First-principles data

GaInPAs (P3m1), +1.2% biaxial strain in the (0001) plane by LDA => ΔE vs. the undeformed cell 3.108 meV per atom, half-trace of the in-plane stress tensor (compression negative) 1.741 GPa
PtCoTi2Si2 (P21/m), +2.4% uniaxial strain along [100] by GGA-PBEsol => atomic volume 14 Å^3/atom
MgHgS2 (P4/mmm) by GGA-PBE => density of states within about 0.2 eV of the Fermi energy 0.214 states/eV per atom, Fermi velocity averaged over the Fermi surface 5.830 10⁵ m/s
Zn3CdSeTe3 (Pmm2) by RPBE => orientationally averaged effective hole mass (harmonic average) 0.178 m_e, polycrystalline shear modulus in the Voigt-Reuss-Hill approximation 18.01 GPa, isotropic Young's modulus in the Voigt–Reuss–Hill (VRH) scheme 46.77 GPa, Hill-averaged Poisson ratio 0.298, longitudinal sound velocity vl (polycrystalline) 3.536 km s⁻¹
GeSi3O8 (C2/m), +1% biaxial strain in the (100) plane by PBE+D3(BJ) => orientationally averaged effective hole mass (harmonic average) 1.292 m_e
In2Ga2P3As (Pmm2), +2% uniaxial strain along [100] by GGA-PBEsol => orientationally averaged effective hole mass (harmonic average) 0.116 m_e, ΔE vs. the undeformed cell 2.789 meV per atom, longitudinal stress in uniaxial tension (+) or compression (−) 1.947 GPa
corundum-type Ta2Mg4O9, -2.4% biaxial strain in the (11-20) plane by GGA-PBEsol => atomic volume 10 Å^3/atom [measured: unstrained Ta2Mg4O9 (P-3c1): volume = 10.82 Å³/atom (diffraction)]
caesium lead chloride (Pnma) by GGA-PBEsol => computed Eg (direct) 3.377 eV
InCuAg2 (P3m1), at 4 GPa by r²SCAN => lattice constant a 2.940 Å, lattice constant c 27.31 Å, mass per unit volume 9.603 g/cm^3, avg. NN distance rNN 2.754 Å, minimum first-shell coordination distance d_min of In 2.724 Å, first-shell In bond distance (max.) 3.035 Å
hafnon (hafnium(IV) silicate) by r²SCAN (remark: without LO-TO splitting) => highest optical phonon frequency at Γ 1026 cm^-1 [measured: highest zone-centre phonon = 1022 cm⁻¹ (powder, Raman spectroscopy)]
TiMoCu4 (F-43m) by PET-OMat-S (machine-learned potential) => longitudinal sound velocity vl (polycrystalline) 5.232 km s⁻¹, aggregate shear-wave velocity VS 2.579 km s⁻¹, elastic-constant Debye temperature TD 363.6 K
AlLaS3 (I-4m2) by r²SCAN (remark: doubtful: it includes the strain energy of another functional's geometry) => ΔHf -1.8 eV per atom
Al6AsSb5 (Cm) by MACE-MPA-0 (machine-learned potential) => elastic-constant Debye temperature TD 272.9 K
MoTeO6 (Pmn21), -1.5% biaxial strain in the (010) plane by GGA-PBE (remark: doubtful) => density of states within about 0.4 eV of the Fermi energy 0.179 states/eV per atom
AuInSb2 (R3m) by PBE+D3(BJ) => elastic stiffness c44 0.68 GPa
HfAl2SrO6 (P4/mmm) by GGA-PBE => ΔHf -2.9 eV per atom